Simulation summary

Q: What does r2SCAN meta-GGA give for YRhB$_{4}$ in Pbam?
A: The dν/dP of the highest-wavenumber mode is 4.7 cm-1/GPa, the Grüneisen parameter of the highest-frequency mode is 1.18, the minimum Grüneisen coefficient of vibrational modes with wavenumbers of at least 50 cm-1 is 0.81 and the K is 219 GPa.

Q: What does r2SCAN meta-GGA give for BiPtSe in P2$_{1}$3?
A: The dν/dP of the highest-wavenumber mode is 2.4 cm-1/GPa, the Grüneisen parameter of the highest-frequency mode is 1.40, the minimum Grüneisen coefficient of vibrational modes with wavenumbers of at least 50 cm-1 is -0.7 and the K is 100 GPa.

Q: What does r2SCAN+U give for Mn2VSbO6 in P21/c?
A: The dν/dP of the highest-wavenumber mode is 4.3 cm-1/GPa, the Grüneisen parameter of the highest-frequency mode is 1.11, the minimum Grüneisen coefficient of vibrational modes with wavenumbers of at least 50 cm-1 is 0.02 and the K is 186 GPa.

Task: estimate the r2SCAN meta-GGA result for CaAl2Se2S2 in Cccm.
Answer: dν/dP of the highest-wavenumber mode 6.0 cm-1/GPa, Grüneisen parameter of the highest-frequency mode 0.48, minimum Grüneisen coefficient of vibrational modes with wavenumbers of at least 50 cm-1 0.07 and K 39 GPa

Task: estimate the r2SCAN meta-GGA result for Ca$_{3}$ZnGe$_{5}$O$_{14}$ in P321.
Answer: dν/dP of the highest-wavenumber mode 4.1 cm-1/GPa, Grüneisen parameter of the highest-frequency mode 0.50, minimum Grüneisen coefficient of vibrational modes with wavenumbers of at least 50 cm-1 -5.0 and K 102 GPa

Q: What does r2SCAN+U give for In$_{3}$CrF$_{6}$ in R$\bar{3}$?
A: The dν/dP of the highest-wavenumber mode is 3.0 cm-1/GPa, the Grüneisen parameter of the highest-frequency mode is 0.15, the minimum Grüneisen coefficient of vibrational modes with wavenumbers of at least 50 cm-1 is -0.34 and the K is 25 GPa.

Task: estimate the r2SCAN+rVV10 result for In3GaSb4 in P-43m.
Answer: dν/dP of the highest-wavenumber mode 6.5 cm-1/GPa, Grüneisen parameter of the highest-frequency mode 1.54, minimum Grüneisen coefficient of vibrational modes with wavenumbers of at least 50 cm-1 1.2 and K 47 GPa

Task: estimate the r2SCAN meta-GGA result for W$_{7}$Mo in Im$\bar{3}$m (remark: In frozen waves, with the same functional and other k-points, the mode nearest to the one at 105 cm⁻¹ lies at 119, so that frequency is doubtful).
Answer: dν/dP of the highest-wavenumber mode 1.7 cm-1/GPa, Grüneisen parameter of the highest-frequency mode 2.16, minimum Grüneisen coefficient of vibrational modes with wavenumbers of at least 50 cm-1 0.9 and K 315 GPa

Q: What does r2SCAN meta-GGA give for eta-Ti$_{4}$Cu$_{2}$O?
A: The dν/dP of the highest-wavenumber mode is 7.4 cm-1/GPa, the Grüneisen parameter of the highest-frequency mode is 2.59 and the K is 161 GPa.

Q: What does r2SCAN meta-GGA give for μ-Nb$_{7}$Co$_{6}$?
A: The dν/dP of the highest-wavenumber mode is 2.3 cm-1/GPa, the Grüneisen parameter of the highest-frequency mode is 1.23 and the K is 171 GPa.

Q: What does r2SCAN meta-GGA give for DyIrSi in Pnma?
A: The dν/dP of the highest-wavenumber mode is 3.5 cm-1/GPa, the Grüneisen parameter of the highest-frequency mode is 1.48, the minimum Grüneisen coefficient of vibrational modes with wavenumbers of at least 50 cm-1 is 1.36 and the K is 155 GPa.

Q: What does r2SCAN meta-GGA give for manganese gallium selenide in I$\bar{4}$2m?
A: The dν/dP of the highest-wavenumber mode is 3.6 cm-1/GPa, the Grüneisen parameter of the highest-frequency mode is 0.54, the minimum Grüneisen coefficient of vibrational modes with wavenumbers of at least 50 cm-1 is -0.5 and the K is 41 GPa.
In experiments on MnGa2Se4 (low-pressure tetragonal phase, I-4), the bulk modulus is 44 GPa (high-pressure X-ray diffraction).

Task: estimate the r2SCAN meta-GGA result for α-hafnium tungstate.
Answer: dν/dP of the highest-wavenumber mode 9.0 cm-1/GPa, Grüneisen parameter of the highest-frequency mode 0.89, minimum Grüneisen coefficient of vibrational modes with wavenumbers of at least 50 cm-1 -8.4 and K 103 GPa
In the lab, it shows a bulk modulus of 69 GPa (α, 298 K).

Q: What does r2SCAN meta-GGA give for CuGaSeS in I2$_{1}$2$_{1}$2$_{1}$?
A: The dν/dP of the highest-wavenumber mode is 6.5 cm-1/GPa, the Grüneisen parameter of the highest-frequency mode is 1.52, the minimum Grüneisen coefficient of vibrational modes with wavenumbers of at least 50 cm-1 is -1.0 and the K is 77 GPa.

Q: What does r2SCAN meta-GGA give for orthorhombic praseodymium scandate?
A: The dν/dP of the highest-wavenumber mode is 5.9 cm-1/GPa, the Grüneisen parameter of the highest-frequency mode is 1.51, the minimum Grüneisen coefficient of vibrational modes with wavenumbers of at least 50 cm-1 is 0.5 and the K is 172 GPa.

Task: estimate the r2SCAN meta-GGA result for B-type scandium oxide in C2/m.
Answer: dν/dP of the highest-wavenumber mode 4.1 cm-1/GPa, Grüneisen parameter of the highest-frequency mode 1.13, minimum Grüneisen coefficient of vibrational modes with wavenumbers of at least 50 cm-1 -0.3 and K 188 GPa
As measured, Sc2O3 (Ia-3) has a bulk modulus of 198 GPa (single crystal, equation of state).

Q: What does r2SCAN meta-GGA give for A15 V$_{3}$Ir?
A: The dν/dP of the highest-wavenumber mode is 2.0 cm-1/GPa, the Grüneisen parameter of the highest-frequency mode is 1.52, the minimum Grüneisen coefficient of vibrational modes with wavenumbers of at least 50 cm-1 is 1.1 and the K is 257 GPa.

Task: estimate the r2SCAN+U result for LuV$_{2}$O$_{6}$ in P$\bar{1}$.
Answer: dν/dP of the highest-wavenumber mode 0.1 cm-1/GPa, Grüneisen parameter of the highest-frequency mode 0.01 and K 105 GPa

Q: What does r2SCAN meta-GGA give for TaW$_{7}$ in P4/mmm?
A: The dν/dP of the highest-wavenumber mode is 1.5 cm-1/GPa, the Grüneisen parameter of the highest-frequency mode is 2.10, the minimum Grüneisen coefficient of vibrational modes with wavenumbers of at least 50 cm-1 is 0.9 and the K is 307 GPa.

Q: What does r2SCAN meta-GGA give for DyCr$_{4}$Al$_{8}$ in I4/mmm?
A: The dν/dP of the highest-wavenumber mode is 5.8 cm-1/GPa, the Grüneisen parameter of the highest-frequency mode is 1.44, the minimum Grüneisen coefficient of vibrational modes with wavenumbers of at least 50 cm-1 is 1.13 and the K is 97 GPa.

Task: estimate the r2SCAN meta-GGA result for Ti$_{3}$Cu$_{3}$O in Fd$\bar{3}$m.
Answer: dν/dP of the highest-wavenumber mode 5.2 cm-1/GPa, Grüneisen parameter of the highest-frequency mode 1.73, minimum Grüneisen coefficient of vibrational modes with wavenumbers of at least 50 cm-1 -0.09 and K 168 GPa

Q: What does r2SCAN meta-GGA give for bismite (bismuth oxide)?
A: The dν/dP of the highest-wavenumber mode is -1.5 cm-1/GPa, the Grüneisen parameter of the highest-frequency mode is -0.14, the minimum Grüneisen coefficient of vibrational modes with wavenumbers of at least 50 cm-1 is -0.61 and the K is 49 GPa.
Measurements on it find a bulk modulus of 85.4 GPa (alpha, monoclinic, powder, 300 K, high-pressure synchrotron XRD).

Task: estimate the r2SCAN meta-GGA result for LaPdP in P6$_{3}$/mmc.
Answer: dν/dP of the highest-wavenumber mode 5.7 cm-1/GPa, Grüneisen parameter of the highest-frequency mode 2.26, minimum Grüneisen coefficient of vibrational modes with wavenumbers of at least 50 cm-1 -1.3 and K 107 GPa